In experiments on SnO2 (Pbcn), the band gap is 3.74 eV (film, optical transmission). We ran vdW-DF on α-PbO2-type tin(IV) oxide in Pbcn and found that its calculated Eg (direct) is 0.357 eV.

When MnFe2Sn in P4/mmm (on the lattice of MnFe2Al) is calculated with GGA-PBEsol, the calculated energy gap is 0.00 eV.

When Mo7Ag in C2/m (-1% equibiaxial strain in (001)) is calculated with EAM (force field), the average volume per atom is 15.8 A^3/atom.

When cubic perovskite CaSnO3 in Pm-3m is calculated with rev-vdW-DF2, the average electron effective mass is 0.21 m_e.